TiVS$_{3}$Se (Cm); r2SCAN+rVV10; heat of formation: -1.27 eV per atom
NaFeO$_{6}$Cl (P312); hybrid DFT (HSE06); V/N: 10.8 Å^3/atom
TaNbWCu$_{3}$ (Pm); PET-OMat-S (machine-learned potential); G$_{H}$: 56.19 GPa; Young's modulus E in the Hill approximation: 152.9 GPa; Poisson's ratio (Voigt–Reuss–Hill average): 0.360; polycrystalline longitudinal elastic wave velocity v$_{l}$: 4.594 km/s; polycrystalline shear wave velocity: 2.147 km/s; Debye temperature from elastic constants: 293.6 K
Cu$_{3}$Pd (R-3m); HSE12s; V/N: 13.1 Å^3/atom; vs lab value: Cu3Pd (P4/mmm): volume 12.50 Å³/atom (diffraction)
GaAl$_{3}$InBAs$_{6}$ (Cm); PET-OMat-S+D3(BJ) (machine-learned potential); V/N: 22.0 Å^3/atom
AlCrO$_{2}$Cl$_{2}$ (Pmm2); rVV10; magnetization M: 0.50 μ_B/atom
Cd$_{4}$SSe$_{2}$Te (Amm2); BEEF-vdW; V/N: 31.1 Å^3/atom
monoclinic ZrO$_{2}$; vdW-DF (remark: doubtful: it includes the strain energy of another functional's geometry); heat of formation: -3.64 eV per atom; vs lab value: formation enthalpy -258.2 kcal/mol (baddeleyite)